## ordered Mg0.5Cd0.5SnO3 (space group #146)
DFT-PBEsol results
theoretical widest gap near the Fermi level: 1.702 eV
theoretical gap between filled and empty levels: 1.702 eV

## ordered Ge0.5Si2.5N4 (space group #82), C substitutional on N (CN) (next to 1 Ge and 2 Si), site fraction 1/16
DFT-PBEsol results
theoretical widest gap near the Fermi level: 2.063 eV
theoretical gap between filled and empty levels: 0.761 eV

## BiSbSeTe2, two-dimensional (2D) nanosheet
WC results
theoretical widest gap near the Fermi level: 0.639 eV
theoretical gap between filled and empty levels: 0.639 eV

## proustite (Ag3AsS3), neutral vacant Ag site (VAg), 28-atom supercell
WC results
theoretical widest gap near the Fermi level: 1.017 eV
theoretical gap between filled and empty levels: 0.000 eV
experimental value: undoped Ag3AsS3 (proustite, R3c): band gap 1.85 eV (powder, diffuse reflectance spectroscopy)

## Cd6SSe2Te3 (space group #156)
HSE06@PBE results
theoretical widest gap near the Fermi level: 0.863 eV
theoretical gap between filled and empty levels: 0.863 eV

## SnZnSi2O7 (space group #5), Ge substitutional on Si (GeSi), site fraction 1/6
HSE06+D3(BJ) results
theoretical widest gap near the Fermi level: 4.831 eV
theoretical gap between filled and empty levels: 4.831 eV

## Mg3H4O5 (space group #164), neutral vacant H site (VH) (site 1 of 2), 48-atom supercell
DFT-HSE06 results
theoretical widest gap near the Fermi level: 3.769 eV
theoretical gap between filled and empty levels: 1.688 eV
net spin moment of the cell: 1 μB
largest spin moment on one atom: 0.666 μB

## AlCu2ScO4 (space group #164)
PBE+U+D3(BJ)-ATM results
theoretical widest gap near the Fermi level: 2.388 eV
theoretical gap between filled and empty levels: 2.388 eV

## ordered GaP0.75As0.25 (space group #38)
PBEsol0 results
theoretical widest gap near the Fermi level: 2.614 eV
theoretical gap between filled and empty levels: 2.614 eV
experimental value: GaP0.75As0.25 (alloy, F-43m): band gap 2.12 eV (300 K, indirect, single-crystal epitaxial film, optical measurement)

## HfSnSi2O8 (space group I-4m2), neutral H interstitial, 36-atom cell
revPBE results
theoretical widest gap near the Fermi level: 2.656 eV
theoretical gap between filled and empty levels: 0.000 eV

## HT-CoLiO2, neutral vacant O site (VO), 28-atom supercell
WC results
theoretical widest gap near the Fermi level: 0.912 eV
theoretical gap between filled and empty levels: 0.912 eV

## VZrF6 (space group #139), neutral Zr on the vanadium site (Zr_V), 32-atom supercell
DFT-HSE06 results
remark: doubtful
theoretical widest gap near the Fermi level: 1.980 eV

## ordered Sn0.75Ge0.25O2 (space group #148), neutral vacant Sn site (VSn), 24-atom supercell
DFT-PBE results
theoretical widest gap near the Fermi level: 0.851 eV
theoretical gap between filled and empty levels: 0.000 eV

## ordered InAs0.25P0.75 (space group #215), Sn substitutional on P (SnP), site fraction 1/12
DFT-r2SCAN results
theoretical widest gap near the Fermi level: 0.408 eV
theoretical gap between filled and empty levels: 0.000 eV

## 2H-WS2 (space group P63/mmc), neutral S vacancy, 24-atom cell
PBE0@PBE results
remark: doubtful: the step to a band edge, which was taken from another method's bands, may not hold here
theoretical widest gap near the Fermi level: 1.635 eV
theoretical gap between filled and empty levels: 1.635 eV
experimental value: undoped WS2 (2H, P63/mmc): band gap 1.35 eV (bulk)

## Rb2MnS2 (space group Ibam)
DFT-HSE06 results
theoretical widest gap near the Fermi level: 2.801 eV
theoretical gap between filled and empty levels: 2.801 eV
largest spin moment on one atom: 4.431 μB

## ordered Mg0.5Zn0.5Cl2 (space group #115)
DFT (LDA) results
theoretical widest gap near the Fermi level: 3.979 eV
theoretical gap between filled and empty levels: 3.979 eV

## wurtzite AlN (space group P63mc), neutral Al vacancy, under +2.4% of biaxial strain in the (0001) plane, 48-atom cell
PBE+D3 results
theoretical widest gap near the Fermi level: 2.804 eV
theoretical gap between filled and empty levels: 0.672 eV
experimental value: undoped AlN (P63mc): band gap 6.19 eV (7 K)

## ordered MoSe0.5Te1.5 (space group #156), S substitutional on Se (SSe), site fraction 1/4
PBE0@PBE results
theoretical widest gap near the Fermi level: 1.606 eV
theoretical gap between filled and empty levels: 1.606 eV

## SnSi5C6 (space group #156), neutral vacant Si site (VSi) (site 2 of 5), 36-atom supercell
DFT-PBE results
remark: doubtful: the moment doesn't fit the electron count, so bands are partly filled on this k-mesh
theoretical widest gap near the Fermi level: 0.272 eV
theoretical gap between filled and empty levels: 0.000 eV

## InGaAlP3 (space group P3m1), Sn substituting for In, 1 in 4
DFT-r2SCAN results
theoretical widest gap near the Fermi level: 1.585 eV
theoretical gap between filled and empty levels: 0.000 eV

## Mg4H7F (space group #38)
HSE03 results
theoretical widest gap near the Fermi level: 4.866 eV
theoretical gap between filled and empty levels: 4.866 eV

## Cr4AlCuS8 (space group #119)
B3LYP results
theoretical widest gap near the Fermi level: 1.856 eV
theoretical gap between filled and empty levels: 1.856 eV
largest spin moment on one atom: 2.786 μB
experimental value: Cr4AlCuS8 (orthorhombic distorted breathing pyrochlore, Imm2): ordered moment 2.2 μB (for Cr, 2 K, powder neutron diffraction)

## ordered InSe0.625S0.375 (space group #6)
PBE+D3 results
theoretical widest gap near the Fermi level: 0.495 eV
theoretical gap between filled and empty levels: 0.495 eV

## ordered Sn0.5Ge0.5Se0.5Te0.5 (space group #160), neutral vacant Sn site (VSn), 28-atom supercell
DFT-r2SCAN results
theoretical widest gap near the Fermi level: 0.677 eV
theoretical gap between filled and empty levels: 0.000 eV

## AlBi2ScO6 (space group #146), neutral vacant O site (VO) (next to 1 Al), 30-atom supercell
DFT-HSE06 results
remark: doubtful
theoretical widest gap near the Fermi level: 1.742 eV

## WSSe (space group P-6m2)
HSE06@PBE results
theoretical widest gap near the Fermi level: 1.322 eV
theoretical gap between filled and empty levels: 1.322 eV
experimental value: WSSe (P3m1): optical gap 1.9 eV (film, 1 layer, 0 K, photoluminescence)

## Mo2SSe3 (space group Pmn21), Cl substituting for Se (site 1 of 3), 1 in 12
DFT (LDA) results
theoretical widest gap near the Fermi level: 0.530 eV
theoretical gap between filled and empty levels: 0.000 eV

## ordered Si0.75Sn0.25 (space group #115), biaxially strained by +1.6% in the (001) plane
HSE06@PBE results
theoretical widest gap near the Fermi level: 0.890 eV
theoretical gap between filled and empty levels: 0.890 eV

## ordered Ge1.5Si1.5N4 (space group #174), Sb substitutional on Ge (SbGe), site fraction 1/6
r2SCAN+rVV10 results
theoretical widest gap near the Fermi level: 1.871 eV
theoretical gap between filled and empty levels: 0.066 eV

## Ga2CS (space group #8), neutral Ga self-interstitial (Ga_i), biaxially strained by +3.6% in the (10-10) plane (ordered-cell indices), supercell of 32 atoms
DFT-PBEsol results
theoretical widest gap near the Fermi level: 0.443 eV
theoretical gap between filled and empty levels: 0.000 eV

## ordered MoSSe0.5Te0.5 (space group #156), neutral S on the Se site (SSe), 24-atom supercell
DFT-HSE06 results
remark: doubtful: the step to a band edge, which was taken from another method's bands, may not hold here
theoretical widest gap near the Fermi level: 0.737 eV
theoretical gap between filled and empty levels: 0.737 eV